First-principles data

Formula	Symmetry	lab value	Functional	Remark	Elastic constant C33 [GPa]	Elastic constant C44 [GPa]	Elastic constant C66 [GPa]
perovskite KNiF3	Pm-3m	-	BLYP	-	128	32.6	32.6
rocksalt europium telluride	-	C44 16.3 GPa (single crystal, 77.6 K, ultrasonic velocities)	HSEsol	-	95.5	16.5	16.5
NaMgF3	Pnma	-	r2SCANh	-	131	42.6	49.2
LiI	Fm-3m	C44 13.5 GPa (single crystal, 298 K)	r2SCAN	-	35.7	15.6	15.6
pyrite-type nickel disulfide	Pa-3	-	BEEF-vdW	-	137	53.7	53.7
AlB2-type chromium diboride	P6/mmm	C33 343.3 GPa (single crystal, 300 K, rectangular parallelepiped resonance), C44 143.1 GPa (single crystal, 300 K, rectangular parallelepiped resonance), C66 233.2 GPa (single crystal, 300 K, rectangular parallelepiped resonance)	HSE06	-	394	169	271
rock-salt LiBr	Fm-3m	C44 18.85 GPa (300 K)	PBEsol	-	52.3	19.8	19.8
orthorhombic calcium zirconate	-	-	MS2	-	264	83.0	94.6
titanite-type CaSi2O5	C2/c	-	r2SCAN	-	381	28.7	97.3
δ-dinickel silicide	-	-	r2SCAN0	-	406	93.2	123
manganese tungstate	P2/c	-	revPBE	-	235	46.6	13.2
delta-niobium nitride	-	C44 117 GPa (295 K, neutron scattering)	r2SCAN+D4	-	719	75.7	75.7
AlB2-type titanium diboride	-	C33 440 GPa (single crystal), C44 262.6 GPa (single crystal, 300 K), C66 299 GPa (single crystal, 300 K, rectangular parallelepiped resonance)	LDA	-	495	289	313
dimolybdenum nitride	I41/amd	-	optB88-vdW	-	384	45.9	146
yttrium chromate(V)	I41/amd	-	PBEsol	-	311	45.8	14.4
B1 cesium fluoride	-	C44 7.75 GPa (300 K)	HSEsol	-	50.4	7.9	7.9
CeNiC2	Amm2	-	OFR2	-	256	116	64.4
gadolinium hexaboride	Pm-3m	C44 42 GPa (single crystal, 200 K, ultrasonic)	optB86b-vdW	-	465	51.0	51.0
Ni3P	I-4	-	BLYP	-	209	45.5	46.1
chromium aluminum carbide MAX phase	P63/mmc	-	RPBE	-	339	121	132
o-Fe7C3	Pnma	-	r2SCAN	-	392	98.2	66.0
fcc iridium	Fm-3m	C44 270 GPa (0 K)	r2SCAN0	-	718	333	333
MgAl2O4 spinel	Fd-3m	C44 154 GPa (spinel, single crystal, 298 K, adiabatic)	PBE	-	255	141	141
chalcopyrite zinc tin arsenide	-	-	r2SCAN0	-	103	50.5	50.2
osbornite (titanium nitride)	-	C44 170 GPa (cubic)	r2SCAN0	perhaps far from converged in the k-mesh	677	190	190
CsCl-type thallium bromide	-	C44 7.56 GPa (cubic, single crystal, 293 K)	revTPSS	-	40.4	11.2	11.2
praseodymium aluminate	R-3c	-	RPBE	-	357	105	110
scheelite-type BaMoO4	I41/a	-	MS2	-	81.8	27.0	32.5
hercynite (iron aluminate)	-	C44 133.5 GPa (hercynite, spinel, single crystal, 298 K)	BEEF-vdW	-	248	110	110
γ-copper(I) iodide	-	C44 18.2 GPa (sphalerite)	HSEsol	-	56.2	22.0	22.0
OsNaO3	Pnma	-	vdW-DF3-opt2	-	256	65.8	72.8
Sn4Ni3	C2/m	-	rev-vdW-DF2	-	167	61.9	47.6